Calculated properties

Task: estimate the r2SCAN result for Co substituting for Al in Pt3Al [P4/mbm] (1 in 8).
Answer: energy of substitution 2.78 eV

Task: estimate the MACE-MPA-0 (machine-learned potential) result for the point defect $\mathrm{Si_{Zn}}$ in ZnTe (zinc telluride) (substitution level 1/16).
Answer: energy of substitution 2.35 eV

Q: What does WC give for the (10-11) surface of HfTa2Nb2 [R-3m] (11.7 Å film)?
A: The γ$_{surf}$ is 2.67 J/m^2.

Q: What does PBEsol give for the point defect $\mathrm{V_{Ga}}^{×}$ (site 2 of 2) in Al$_{5}$Ga$_{2}$Sb$_{7}$ [R3m] (supercell of 42 atoms)?
A: The computed occupied-unoccupied gap is 0.000 eV.

Q: What does PET-OMAD-S (machine-learned potential) give for Ir$_{5}$W$_{4}$Mg [P4/mmm]?
A: The B$_{0}$ is 263 GPa.

Task: estimate the PBEsol result for a (010) thin film of Bi$_{5}$Sb$_{7}$ (approximately 13 Å in thickness, {11-20}-oriented with respect to the parent hexagonal axes) (remark: doubtful: the gap is so narrow that the bands may be crossed or inverted).
Answer: computed minimum vertical band gap 0.304 eV

Task: estimate the mBEEF result for the (0001) surface of Pd3AuSb8 [R-3] (7.5 Å film).
Answer: DOS within ~0.2 eV of E$_{F}$ 0.621 states/eV per atom

Q: What does vdW-DF3-opt2 give for the point defect $\mathrm{Sb_{Bi}}$ in BiMoTi$_{4}$ [C2/m] (substitution level 1/6)?
A: The DOS within ~0.4 eV of E$_{F}$ is 0.906 states/eV per atom.

Task: estimate the HSE06 result for the point defect $\mathrm{V_{O}}^{×}$ (site 2 of 3) in Ni$_{2}$MgO$_{4}$ [C2/m] (28-atom supercell, referenced to the pure elements) (remark: doubtful: it includes the strain energy of another functional's geometry).
Answer: ΔE$_{f}$ 2.47 eV

Task: estimate the PBEsol result for Au$_{2}$CaBaAs$_{2}$(11$\bar{2}$0) [P$\bar{3}$m1] (8.9 Å thick film).
Answer: average nearest-neighbor distance 2.729 Å, z$_{max}$ − z$_{min}$ of the slab's atomic positions 6.860 Å and separation of the closest pair of atoms 2.523 Å

Task: estimate the LDA+SOC result for 1T-niobium(IV) sulfide [P$\bar{3}$m1].
Answer: DOS within ~0.4 eV of E$_{F}$ 0.532 states/eV per atom

Task: estimate the r2SCAN result for Pd$_{5}$NbSi [Cmmm].
Answer: lattice constant a 5.573 Å, b-axis length 5.579 Å, lattice parameter c 6.880 Å, calculated density 10.14 g/cm3, average nearest-neighbor distance 2.545 Å and avg. distance from Nb to its 12 NNs 2.795 Å

Q: What does PBEsol give for Cu$_{5}$Ag$_{4}$(0 0 1) [P$\bar{1}$] (5.8 Å thick film)?
A: The γ$_{surf}$ is 1.31 J/m^2.

Experiment gives CuI (F-43m) an electron affinity of 2.1 eV.
Task: estimate the HSE06+D3 result for a sheet of CuI [P-3m1] (3 layers).
Answer: E$_{vac}$ − E$_{CBM}$ 2.55 eV

Q: What does sX-LDA give for L10 CuAu [P4/mmm]?
A: The DOS within ~0.4 eV of E$_{F}$ is 0.196 states/eV per atom.

Q: What does HSE06 give for NiCo$_{7}$B$_{8}$ [Pm]?
A: The DOS within ~0.4 eV of E$_{F}$ is 0.169 states/eV per atom.

Task: estimate the PBEsol result for the point defect $\mathrm{V_{Ag}}^{×}$ (12-fold site) in Ag$_{4}$Sc$_{3}$Ge$_{2}$ [P31m] (supercell of 27 atoms).
Answer: DOS within ~0.4 eV of E$_{F}$ 0.529 states/eV per atom

Q: What does r²SCAN+rVV10 give for Ir$_{3}$CoLa$_{2}$ [R$\bar{3}$m]?
A: The ΔE$_{f}$ is -0.56 eV atom⁻¹.

Q: What does PBE0 give for the point defect $\mathrm{F_{Cl}}$ (2-fold site) in RbCl$_{3}$ [R$\bar{3}$m] (with 2.08% fluorine)?
A: The computed largest energy gap near the Fermi level is 3.833 eV and the computed occupied-unoccupied gap is 3.833 eV.

Task: estimate the PBEsol result for Al$_{2}$GaCo$_{3}$ [P4/mmm].
Answer: C$_{33}$ 296.1 GPa, C$_{44}$ 143.6 GPa, isotropic Poisson ratio (VRH) 0.266, speed of sound (longitudinal, polycrystalline) 6.822 km s⁻¹, isotropic aggregate V$_{S}$ 3.852 km s⁻¹ and Debye temperature Θ$_{D}$ from the average sound velocity 568.2 K

Task: estimate the PBEsol result for the point defect $\mathrm{Li_{Pd}}$ in PdPt$_{4}$La [P$\bar{6}$m2] (substitution level 1/6).
Answer: energy of substitution -0.35 eV

Task: estimate the HSE06 result for the point defect $\mathrm{Pb_{In}}$ in Al$_{5}$InAs$_{3}$Sb$_{3}$ [P3m1] (substitution level 1/4) (remark: doubtful).
Answer: net spin magnetic moment per cell 0.000 Bohr magnetons and maximum atom-resolved spin moment 0.000 Bohr magnetons

Task: estimate the r2SCAN result for Co$_{2}$La$_{2}$BC$_{3}$ [P1].
Answer: energy relative to the composition-weighted average of LaCoC$_{2}$ and LaCoB$_{2}$ in their Cc forms -3.454 meV/atom

Q: What does r2SCAN give for Hg$_{4}$Au$_{3}$AgSeS$_{3}$ [P1] (remark: doubtful: it relaxed to a cell whose proportions differ from the given one's by over 8%)?
A: The effective mass of electrons is 0.26 m_e.

Q: What does LDA give for Ba$_{5}$SSe$_{4}$ [Immm] (remark: doubtful: it includes the strain energy of another functional's geometry)?
A: The ΔE$_{f}$ is -2.08 eV atom⁻¹.

Q: What does HSE06 give for RhIrBaP$_{2}$(1 0 0) [I$\bar{4}$m2] (3.9 Å thick film)?
A: The computed band-gap energy is 0.00 eV.

Task: estimate the PBEsol result for Rh$_{6}$Ir$_{2}$Ca$_{3}$Sr [R3m].
Answer: computed band-gap energy 0.00 eV

Q: What does r2SCAN give for Co$_{2}$VSi$_{3}$(11$\bar{2}$0) [R3m] (5.6 Å thick film)?
A: The DOS within ~0.2 eV of E$_{F}$ is 0.687 states/eV per atom.

Task: estimate the r2SCAN result for the point defect $\mathrm{Si_{Sb}}$ in AlInPSb [P222$_{1}$] (substitution level 1/8).
Answer: computed largest energy gap near the Fermi level 0.659 eV and computed occupied-unoccupied gap 0.000 eV

Experimentally, In5P2As3 (alloy, F-43m) has a band gap of 0.79 eV (film, 77 K, photoluminescence).
Q: What does HSE06 give for In$_{5}$P$_{2}$As$_{3}$ [C2]?
A: The computed largest energy gap near the Fermi level is 0.753 eV and the computed occupied-unoccupied gap is 0.753 eV.

Task: estimate the r2SCAN result for the (101) surface of BaMn2C2 [I4/mmm] (10.2 Å film).
Answer: DOS within ~0.2 eV of E$_{F}$ 0.594 states/eV per atom, electron spin polarization in an energy window around E$_{F}$ -18.13 % and maximum atom-resolved spin moment 2.916 Bohr magnetons

Q: What does r²SCAN+rVV10 give for neutral interstitial O in SrBaSe2O6 [R-3] (30-atom cell)?
A: The computed largest energy gap near the Fermi level is 4.003 eV and the computed occupied-unoccupied gap is 4.003 eV.